Calculated properties

At the r²SCAN level, Mo2 Nb3 Rh1 (space group Cmmm) shows an electronic DOS in a window of about ±0.4 eV centered on the Fermi energy of 0.648 states/eV per atom.
At the r²SCAN+rVV10 level, Cr2 Pd3 Pt5 (space group Pm) (spin-restricted) shows an electronic DOS in a window of about ±0.2 eV centered on the Fermi energy of 1.089 states/eV per atom and an energy referenced to the state obtained from a ferromagnetic (FM) initial guess of 799.2 meV per Cr atom.
According to Stillinger-Weber (force field), ordered Cd0.2Zn0.8Se0.2Te0.8 (space group Cm) has a bulk elastic modulus of 54 GPa.
At the PBEsol level, Lu1 O4 Ta1 (space group I4_1/a) shows a hole effective mass mh* harmonically averaged over directions of 1.870 m_0.
At the MS2 level, YScPt2 (space group P4/mmm) (remark: doubtful: it includes the strain energy of another functional's geometry) shows a formation enthalpy of -1.15 eV atom⁻¹.
At the rev-vdW-DF2 level, CIF3 (space group Cmc21) (+0.75% biaxial strain in the (010) plane) shows a volume of 20.6 A^3/atom.
According to r²SCAN, Po1 Y1 (space group Fm-3m) has a volume of 31.8 A^3/atom. In the lab, Po1 Y1 (Fm-3m) shows a volume of 30.53 Å³/atom (diffraction).
According to revPBE0, MgPb3S3Se (space group R3m) (+1.5% biaxial strain in the (0001) plane) has a calculated minimum direct band gap of 1.731 eV and a median ħω of optical transitions of 4.421 eV.